First-principles data

Within PBE0, Al2PSb (Pmc21) (+0.5% biaxial strain in the (001) plane) is found to have a calculated bandgap of 2.10 eV.
Within PET-OMat-S (machine-learned potential), monoclinic ordered Mg0.5Cd0.5Se (No. 8) is found to have a formation enthalpy of -0.94 eV atom⁻¹.
orthorhombic silicon(IV) sulfide (No. 43) was studied in DFT-r2SCAN, where its ρ equals 1.988 g/cm³, its ⟨dNN⟩ equals 2.137 angstrom, its length of lattice vector b equals 21.99 angstrom and its average distance between Si and its 4 nearest neighbours equals 2.140 angstrom. Experimentally, SiS2 (Ibam) has a density of 2020 kg/m³ (298 K).
MgScNS (P4/mmm) was studied in DFT (LDA), where its atomic volume equals 13.9 Å³/atom.
SrMgAu2Sn (I-4m2) was studied in SevenNet-0 (machine-learned potential) (remark: without LO-TO splitting), where its top zone-centre optical mode equals 187 cm^-1.
Within DFT-r2SCAN, B3 magnesium selenide ((111) biaxial strain, ε = -1.2%) is found to have an a-axis length of 5.918 angstrom, a ρ of 3.311 g/cm³, a ⟨dNN⟩ of 2.560 angstrom, a d_min(Se–first shell) of 2.560 angstrom, a longest Se–neighbour distance in the first coordination sphere of 2.571 angstrom and a lattice strain Δd/d0 of the (111) planes of 0.919 %. When unstrained MgSe (cubic) is measured, the density is 4.2 g/cm³.
trigonal Zr2CN4 (No. 164) was studied in DFT-r2SCAN, where its bulk modulus equals 171 GPa.
orthorhombic AgAl (No. 63) (using the AgSn cell parameters) was studied in DFT-r2SCAN, where its DOS within ~0.2 eV of EF equals 0.362 states/eV per atom, its average vF equals 9.957 10⁵ m/s, its directionally averaged bare plasma frequency equals 7.220 eV and its orientation-averaged ρλ product equals 11.13 10⁻¹⁶ Ω m².
orthorhombic SrPtO3 (No. 74) was studied in mBJ (remark: doubtful), where its conduction-band effective mass equals 1.07 m0.
Within DFT-HSE06, dinickel orthosilicate spinel ((110) biaxial strain, ε = +0.8%) is found to have an atomic volume of 9.4 Å³/atom. When unstrained Ni2SiO4 (Fd-3m) is measured, the volume is 9.30 Å³/atom (296 K, diffraction).
Within rVV10, trigonal HfTi2S5Se (No. 156) is found to have a DOS within ~0.2 eV of EF of 0.169 states/eV per atom, a Hill-averaged shear modulus GH of 25.74 GPa, a polycrystalline Young's modulus (Hill) of 63.73 GPa, an elastic tensor component C11 of 132.6 GPa, an elastic tensor component C12 of 29.18 GPa and an elastic tensor component C13 of 11.88 GPa.
orthorhombic CoPt (No. 51) was studied in AM05+SOC (remark: not the ground state), where its magnetization M equals 0.00 μB/atom. Experimentally, CoPt (tetragonal, P4/mmm) has a saturation moment per atom of 1.18 μB (low temperature).
Within AM05, cubic VCu3 (No. 225) is found to have a DOS within ~0.2 eV of EF of 0.545 states/eV per atom and an average vF of 2.749 10⁵ m/s.
RuIr3 (Fmmm) was studied in HISS, where its atomic volume equals 13.6 Å³/atom.
Within DFT-PBEsol, Hf4PtZn (P4/mmm) is found to have a formation enthalpy of -0.47 eV atom⁻¹.
tetragonal SrCuSn2Si (No. 107) (using the SrPtSn2Si cell parameters) was studied in PET-OMat-S (machine-learned potential) (remark: without LO-TO splitting), where its top zone-centre optical mode equals 298 cm^-1.
tetragonal HfZnAl2 (No. 139) was studied in BEEF-vdW, where its bulk resistivity × MFP, basal plane equals 10.06 10⁻¹⁶ Ω m² and its c-axis resistivity–mean free path product equals 9.815 10⁻¹⁶ Ω m².
Within DFT-r2SCAN, tetragonal NbIr2 (No. 139) is found to have a formation enthalpy of -0.22 eV atom⁻¹.
Within DFT-r2SCAN, cubic Ti6ZnAl (No. 200) is found to have a calculated bandgap of 0.00 eV.
Within BEEF-vdW, rhombohedral SnGe2C (No. 160) (pressure: 4 GPa) is found to have an atomic volume of 19.4 Å³/atom.
Within DFT-PBEsol, tetragonal In4GeP2S (No. 121) (remark: without LO-TO splitting) is found to have a top zone-centre optical mode of 311 cm^-1.
orthorhombic FrNiH (No. 63) was studied in PBEsol+SOC, where its DOS within ~0.2 eV of EF equals 0.448 states/eV per atom.
tetragonal RbMg4P2As (No. 123) was studied in DFT-PBEsol, where its conduction-band effective mass equals 0.36 m0.
hexagonal Mn2GaC (No. 194) (using the Mo2GaC cell parameters) was studied in rSCAN, where its DOS within ~0.2 eV of EF equals 0.421 states/eV per atom, its spin polarisation in the vicinity of the Fermi level equals 5.18 % and its maximum local spin moment equals 2.986 μ_B. In the lab, Mn2GaC (P63/mmc) shows an ordered moment of 1.51 μB (film, 150 nm, for Mn, 300 K, neutron diffraction).
In2CS (P-4m2) was studied in DFT (LDA), where its conduction-band effective mass equals 0.04 m0.
CsNa2Au3Br6 (C2/m) was studied in DFT-PBEsol (remark: doubtful), where its harmonic mean of the directional hole effective masses equals 2.066 m0.
BeZnGe2Bi4 (I-4) was studied in DFT-PBEsol (remark: metallic, and in good metals electrons carry most of the heat; the lattice part leaves out scattering by electrons, so may be too high), where its softest optical mode frequency at q = 0 (negative if unstable) equals 35.65 cm^-1, its direction-averaged lattice contribution to the thermal conductivity at 300 K equals 8.497 W/mK, its κph(300 K) perpendicular to the c axis equals 8.883 W/mK, its lattice thermal conductivity in the c direction at 300 K equals 7.725 W/mK and its average κL at 300 K (isotopically pure) equals 8.584 W/mK.
rock-salt ZnO (Fm-3m) was studied in HSE06@PBE, where its calculated bandgap equals 2.72 eV. Experiment gives ZnO (hexagonal) a band gap of 3.2 eV (300 K, direct).
Zn4S2SeTe (Pm) (+1.6% uniaxial strain along [100]) was studied in DFT-HSE06, where its calculated bandgap equals 1.88 eV.
tetragonal K2TeI4 (No. 139) was studied in DFT-PBEsol, where its conduction-band effective mass equals 0.42 m0.
Within optB88-vdW, trigonal PdIn2SnBi (No. 156) (remark: without LO-TO splitting) is found to have a top zone-centre optical mode of 153 cm^-1.
Within TM, tetragonal Pt2AgAu5 (No. 139) (under uniaxial strain of -3% in the [110] direction, other dimensions fixed) is found to have a DOS within ~0.2 eV of EF of 0.407 states/eV per atom, an E_strain of 10.43 meV/atom and a uniaxial stress (tension positive) of -6.980 GPa.